Simulation summary

PBEsol gives rock salt SrS [Fm-3m, No. 225] (at 6 GPa) a cell volume per atom of 24 Å³/atom. In the lab, SrS (Fm-3m) at ambient pressure shows a volume of 27.26 Å³/atom (diffraction).
PET-OMAD-S (machine-learned potential) predicts that La2PbS4 [I-42d, No. 122] (-1.6% biaxial strain in the (110) plane) has a cell volume per atom of 23 Å³/atom.
PBEsol gives SrHgF3 [R3c, No. 161] a cell volume per atom of 19 Å³/atom.
PBE predicts that In2GaS3 [Immm] has a cell volume per atom of 22 Å³/atom.
PET-MAD-S 1.6 (machine-learned potential) gives Sc3In2N5 [R-3m] (+3% biaxial strain in the (0001) plane) a cell volume per atom of 12 Å³/atom.
PBE gives ordered Mg0.4Cd0.4Hg0.2Se [P3m1, No. 156] a cell volume per atom of 29 Å³/atom.
RPBE gives TaRu2Ag [Fm-3m, No. 225] a cell volume per atom of 16 Å³/atom.
PET-OMat-S (machine-learned potential) gives ordered PbS0.5Te0.5 [R-3m, No. 166] a cell volume per atom of 31 Å³/atom.
GFN1-xTB (tight binding) predicts that ordered W0.5Mo0.5SSe [Pm, No. 6] (+2% biaxial strain in the (001) plane) has a cell volume per atom of 19 Å³/atom.
CHGNet 0.3.0+D3(BJ) (machine-learned potential) predicts that GaAl2PAs2 [P3m1, No. 156] (+1.5% biaxial strain in the (0001) plane) has a cell volume per atom of 22 Å³/atom.
PBEsol gives Sr2ZnN2 [I4/mmm, No. 139] a cell volume per atom of 19 Å³/atom. When it is measured, the volume is 19.24 Å³/atom (diffraction).
PBEsol predicts that ordered RbCl0.5Br0.5 [P4/mmm, No. 123] has a cell volume per atom of 32 Å³/atom.
PET-MAD-S 1.6 (machine-learned potential) predicts that ZrTi2Nb2N5 [R3m, No. 160] (-2.4% uniaxial strain along [0001]) has a cell volume per atom of 11 Å³/atom.
LDA predicts that low quartz (SiO2) has a cell volume per atom of 12 Å³/atom. In experiments on SiO2 (P3221), the volume is 12.62 Å³/atom (diffraction).
LAK predicts that Sn [P4/nmm, No. 129] (+2% uniaxial strain along [001]) (remark: doubtful: it relaxed to a cell whose proportions differ from the given one's by over 8%) has a cell volume per atom of 32 Å³/atom. In experiments on unstrained Sn (I41/amd), the volume is 27.05 Å³/atom (diffraction).
PET-OMat-S (machine-learned potential) gives TaSn [P-3m1] a cell volume per atom of 25 Å³/atom.
PBE gives AuInSn3 [Cc, No. 9] (-1.5% uniaxial strain along [001]) a cell volume per atom of 26 Å³/atom.
PW91 gives TiHf2Si6 [C222, No. 21] a cell volume per atom of 16 Å³/atom.
PET-MAD-S 1.6 (machine-learned potential) predicts that Ga4Al2N3As3 [P3m1, No. 156] (-1% biaxial strain in the (0001) plane) has a cell volume per atom of 16 Å³/atom.
r2SCAN gives Sc4Co7Ge6 [Im-3m, No. 229] a cell volume per atom of 14 Å³/atom.
r2SCAN predicts that ZrMn4Al8 [I4/mmm, No. 139] (at 2 GPa) has a cell volume per atom of 14 Å³/atom.
PBEsol predicts that Zr2TiNbN4 [Pmmm] has a cell volume per atom of 11 Å³/atom.
MACE-MPA-0 (machine-learned potential) gives Cr2Cl5 [C2/c, No. 15] a cell volume per atom of 23 Å³/atom.
PET-OMAD-S (machine-learned potential) gives CuHg3S4 [Pmm2, No. 25] a cell volume per atom of 23 Å³/atom.